First-principles data

GGA-PBEsol gives the (11-20) facet of Ba2AgAuBi2 (P-6m2, hexagonal) (5.0 Å thick film) an E_vac − E_VBM of 3.3 eV.
HSEsol predicts that the (110) facet of ordered Rb0.5K0.5Cl (P4/mmm, tetragonal) (12.5 Å thick film) has a calculated smallest direct gap of 6.143 eV.
DFT-LDA predicts that YSc3InN5 (Cm, monoclinic) has an a-axis lattice constant of 10.60 angstrom, a cell length b of 3.230 angstrom, a unit-cell parameter c of 7.900 angstrom, a mass per unit volume of 5.736 g/cc, a ⟨dNN⟩ of 2.210 angstrom and an average distance from In to its 6 nearest neighbors of 2.323 angstrom.
PET-OMat-S (machine-learned potential) predicts that a neutral Mg vacancy defect (6-fold site) in Li2Mg3As2S (P4/mmm, tetragonal) (32-atom host supercell, chemical potentials taken from the elemental phases) has an energy of formation of 2.1 eV.
In the lab, CdTe (P63mc) shows a band gap of 1.47 eV (film, UV-Vis absorption). PBE0@PBE predicts that the (11-20) facet of wurtzite CdTe (P63mc, hexagonal) (13.8 Å thick film) has a calculated smallest direct gap of 2.668 eV.
GGA-PBEsol gives a neutral vanadium antisite on the Zn site in ZnV2O6 (C2, monoclinic) (36-atom host supercell) a total spin moment per cell of 3.003 μB.
GGA-PBE predicts that the (100) facet of PtPdSi2 (Pmn21, orthorhombic) (7.1 Å thick film) has a ⟨dNN⟩ of 2.399 angstrom, a film thickness (nucleus to nucleus) of 5.234 angstrom and a minimum interatomic distance of 2.366 angstrom.
optB88-vdW predicts that the (100) facet of PdNiInSb (Pmn21, orthorhombic) (3.6 Å thick film) (remark: doubtful: it includes the strain energy of another functional's geometry) has a surface energy of 1.0 J/m².